DFT results

| formula | symmetry | system | experiment | method | calculated max. energy gap near EF [eV] | calculated gap between the highest occupied and lowest unoccupied levels [eV] |
|---|---|---|---|---|---|---|
| tetragonal ordered Mg0.6Zn0.4O | #139 | - | - | r2SCAN+rVV10 | 2.910 | 2.910 |
| rhombohedral ZrSn3S8 | #166 | - | - | DFT-PBE | 0.663 | 0.663 |
| Cs4Au6S5 | P31m | neutral Cs vacancy (13-fold site), 30-atom cell | - | DFT-PBEsol | 2.239 | 0.000 |
| monoclinic ordered Mg0.8Cd0.2Se | #8 | neutral cadmium-on-magnesium antisite (CdMg) (site 3 of 4), 30-atom supercell | - | r2SCAN+rVV10 | 2.160 | 2.160 |
| hexagonal BiTeF | #186 | iodine on the tellurium site (ITe), 1 out of 8 | - | rVV10 | 0.841 | 0.000 |
| monoclinic GeSi2N4 | #9 | - | - | DFT-HSE06 | 4.775 | 4.775 |
| hexagonal GaN | #186 | +4.5% biaxial strain in the (0001) plane | unstrained GaN (2H, P63mc): band gap = 3.4 eV | DFT-PBE | 1.131 | 1.131 |
| alpha-Si3N4 | - | carbon on the nitrogen site (CN) (site 1 of 4), 1 out of 16 | undoped Si3N4 (P31c): optical gap = 5.6 eV (powder, diffuse reflectance edge) | PBE+D3(BJ) | 3.546 | 0.887 |